| formula | space group | system | observed | method | volume per atom [Å³/atom] |
|---|---|---|---|---|---|
| In2TeS4 | C2/m, no. 12 | - | - | r2SCAN | 26.3 |
| CuHgS2 | I-42d, no. 122 | - | - | HSE06 | 21.3 |
| ZrOTe | P4/nmm, no. 129 | - | - | HSE06 | 21.0 |
| YNb3O9 | Pmc21 | - | - | r2SCAN | 13.2 |
| ordered In0.5Al0.5N | I-42d, no. 122 | - | - | r2SCAN | 12.7 |
| BaGa2GeS6 | P1, no. 1 | - | - | r2SCAN | 23.7 |
| Ra3Co(CN)3 | P6_3/m, no. 176 | - | - | r2SCAN | 22.1 |
| colquiriite-type LiCaCrF6 | - | - | - | r²SCAN+U | 12.2 |
| Zr3Ge | P4_2/n, no. 86 | - | - | r2SCAN | 21.1 |
| Ca2Mn(OH)6 | P21/c | - | - | r²SCAN+U | 9.1 |
| AuPb3 | I-42m | - | volume = 26.27 Å³/atom (diffraction) | PBEsol | 26.5 |
| Pt2S3 | R-3m, no. 166 | - | - | r²SCAN+rVV10 | 18.0 |
| Pd7Se2 | P2_1/c, no. 14 | - | volume = 15.46 Å³/atom (diffraction) | r2SCAN | 15.8 |
| Mg3In2Se6 | P-3m1, no. 164 | - | - | r2SCAN | 25.2 |
| Ti8O13 | C2/m, no. 12 | treated as non-magnetic | - | r2SCAN | 10.8 |
| SrNiPdBi2 | P2_1/m, no. 11 | - | - | r²SCAN+rVV10 | 23.5 |